DFT results

simple cubic tin by SevenNet-0 (machine-learned potential) → arithmetic mean of the Voigt and Reuss shear moduli 17.61 GPa, E_VRH 45.80 GPa, elastic modulus C11 99.44 GPa, elastic modulus C12 7.60 GPa, elastic modulus C44 8.06 GPa, Poisson's ratio (Voigt–Reuss–Hill average) 0.300; vs measured: Sn (I41/amd): shear modulus = 18 GPa (cast), Young's modulus = 45 GPa (293 K), Poisson's ratio = 0.34 (polycrystal, rolled)
A15 vanadium-gallium, applied [110]–[001] shear of +3.38% by r2SCAN → density of states within about 0.2 eV of the Fermi energy 1.637 states/eV per atom, strain energy per atom 0.544 meV per atom, tangential stress 0.550 GPa
nickel oxide (space group R-3m), ε_biax = +2.4% in the (11-20) plane by MACE-MPA-0 (machine-learned potential) → strain energy per atom 13.86 meV per atom, mean in-plane stress σ_∥ (positive = tensile) 9.641 GPa
Cl4CuSc (space group P2/m) by PBE+D3(BJ) → lowest optical-branch frequency at the BZ center (negative for an imaginary mode) -56.03 cm-1
ordered In0.5Al0.5N (space group P3m1), ε_biax = +2% in the (11-20) plane, all other strains zero by PBEsol (remark: doubtful) → mean electronic dielectric constant ε_∞ 6.820
WRe7 (space group Pmmm) by PBEsol → cell volume per atom 14.8 A^3/atom
Sn2GeGa5 (space group P3m1) by optB88-vdW → density of states within about 0.2 eV of the Fermi energy 0.440 states/eV per atom
Be3CoO4 (space group Amm2) by PBE (remark: not the ground state) → maximum atom-resolved spin moment 2.490 μ_B
tetragonal yttrium oxychloride (space group P4/nmm) by PBE → m_h* (harmonic average over directions) 0.972 m0
ordered Ge0.5Si2.5N4 (space group Pm) by PBE → cell volume per atom 11.0 A^3/atom
Ag3AsSe3 (space group R3c) by PBEsol → ΔE_f -0.04 eV per atom; vs measured: formation enthalpy = -101.8 kJ/mol (powder, 298 K, EMF with solid electrolyte)
Sc6CdB2Sb (space group P4/mmm), +1.2% uniaxial strain along [001] by PBEsol → average strain perpendicular to the loading direction -0.163 %
In3Ga4AlTe8 (space group P3m1) by r2SCAN+D3(BJ) → effective mass of electrons 0.31 m0
Bi2Sb4Te9, isolated sheet, isotropic in-plane strain of -2% by PET-MAD-S 1.6+D3(BJ) (machine-learned potential) → strain energy per atom 5.364 meV per atom, average in-plane stress σ_2D (+ tensile, − compressive) -1.433 N/m
half-Heusler CuMgSn by r2SCAN → cell volume per atom 19.7 A^3/atom; vs measured: volume = 20.09 Å³/atom (diffraction)
ordered Sn0.5Si0.5O2 (space group P2), ε_biax = +2.4% in the (100) plane by PBEsol → effective mass of electrons 0.48 m0
Hg3O5Si (space group P4/nmm) by PBE → ΔE_f -1.03 eV per atom
Pt3SSe9Ta2 (space group P3m1) by LAK → computed band-gap energy 0.00 eV
tetradymite-type Sb2SeTe2, +2.4% strain applied along the [0001] axis by PBE+D3(BJ) → lowest optical-branch frequency at the BZ center (negative for an imaginary mode) 47.41 cm-1
AlIn3P4 (space group P-43m) by PBE → ΔE_f -0.32 eV per atom
CSi7 (space group P3m1), constrained to the Ge7C lattice by TPSS → density of states within about 0.2 eV of the Fermi energy 0.061 states/eV per atom
Cu2NbTi (space group Pmm2) by PBE → ρ_calc 7.440 g cm⁻³, average nearest-neighbor distance ⟨d_NN⟩ 2.706 Å, a 2.730 Å, lattice parameter b 4.663 Å, cell length c 4.697 Å, average distance from the Nb site to its 12 nearest neighbors 2.767 Å
FeNi2O6Te (space group R3), ε_biax = +2% in the (0001) plane, all other strains zero by PBE (remark: not the ground state; doubtful) → net magnetization 0.81 μB per atom
Li2Ag3 (space group I4/mmm), +1.6% biaxial strain in the (001) plane by r2SCAN (remark: doubtful: the k-mesh, or the interpolation on it, may be too coarse) → density of states within about 0.2 eV of the Fermi energy 0.266 states/eV per atom
C4HfSi3 (space group P3m1) by LAK (remark: doubtful: it includes the strain energy of another functional's geometry) → ΔE_f -0.19 eV per atom
ordered W0.5Mo0.5O3 (space group P21), -1.5% strain applied along the [010] axis by PET-MAD-S 1.6 (machine-learned potential) → strain energy per atom 1.605 meV per atom, tension-positive uniaxial stress -1.684 GPa
CdZn5S6 (space group P3m1), +2% biaxial strain in the (0001) plane by PBE → perpendicular strain ε_⊥ along the (0001) normal -1.201 %
Fe2CrO4 (space group Imma) by MACE-MPA-0 (machine-learned potential) → lowest optical-branch frequency at the BZ center (negative for an imaginary mode) 136.9 cm-1
tungsten mononitride (space group P63/mmc) by PET-MAD-S 1.6 (machine-learned potential) → cell volume per atom 10.0 A^3/atom; vs measured: WN (P-6m2): volume = 10.23 Å³/atom (diffraction)
C5Si4Ti (space group P3m1) by PBE → effective mass of electrons 1.13 m0
C2GeTi3 MAX phase, ε_biax = +0.8% in the (0001) plane by PBEsol → strain energy per atom 1.416 meV per atom, mean in-plane stress σ_∥ (positive = tensile) 3.270 GPa
Fe4Co3Ni (space group Cmmm) by PBE → density of states within about 0.2 eV of the Fermi energy 1.002 states/eV per atom, spin polarisation of the electronic states near the Fermi level -71.57 %, maximum atom-resolved spin moment 2.683 μ_B